Calculated properties

Compound  Symmetry  System  Functional  Remark  Result  expt.
layered LiCrO2  #166  -  GGA-PBE  not the ground state  net magnetic moment μ 0.75 Bohr magnetons per atom  -
NbC  #187  lattice fixed to that of WC  PET-OMat-S (machine-learned potential)  without LO-TO splitting  ω_max(Γ) 585 cm⁻¹  unstrained NbC (Fm-3m): zone-centre TO phonon 17 THz (zone-centre optical mode, TO and LO not distinguished)
SnGeSi2O8  #10  -  GGA-PBE  -  ΔHf -1.98 eV/atom  -
PbSrNF  R3m  -  PBE+SOC  -  harmonic average of the effective mass of holes over crystal directions 2.237 mₑ  -
Pt6ZnSn  #123  +1.2% [001] uniaxial strain  GGA-PBE  -  strain averaged over the two transverse directions -0.429 %  -
Ti4Co7Ge3Si3  #160  -  rSCAN  doubtful: it includes the strain energy of another functional's geometry  ΔHf -0.57 eV/atom  -
ZrSnSSe3  -  sheet  HSE  doubtful: the step to a band edge, which was taken from another method's bands, may not hold here  ionisation energy 6.35 eV  -
WVO4  #65  biaxially strained by +1% in the (010) plane  LAK  -  calculated energy band gap 0.00 eV  -
CuCoSeTe  -  nanosheet, lattice fixed to that of FeCoSeTe  PW91  -  density of states N(E) averaged over approximately EF ± 0.2 eV 0.853 states/eV per atom; spin polarisation in the vicinity of the Fermi level -43.26 %; maximum local spin moment 1.732 μB  -
BiSbTe3  #8  at 1 gigapascals  PBE+D3(BJ)  -  mean atomic volume 30.8 Å³/atom  -
24R-SiC  -  -0.75% [0001] uniaxial strain  Tersoff (force field)  -  E_strain 0.874 meV/atom; uniaxial tensile stress (negative in compression) -3.836 GPa  -
GeTa2C2Sn  #156  -  r²SCAN  -  calculated energy band gap 0.00 eV  -
Sb2S3  #12  -  LDA  -  mean atomic volume 22.9 Å³/atom  Sb2S3 (Pnma): volume 24.38 Å³/atom (293 K, diffraction)
HgZn2SeTe2  #156  biaxially strained by +4.5% in the (10-10) plane  GGA-PBEsol  without LO-TO splitting  ω_max(Γ) 191 cm⁻¹  -
In5GaTe6  -  nanosheet  r²SCAN  -  calculated energy band gap 1.86 eV  -
GePbCSn  #156  -  GGA-PBEsol  -  density of states N(E) averaged over approximately EF ± 0.2 eV 0.504 states/eV per atom; average Fermi velocity 6.682 10⁵ m/s  -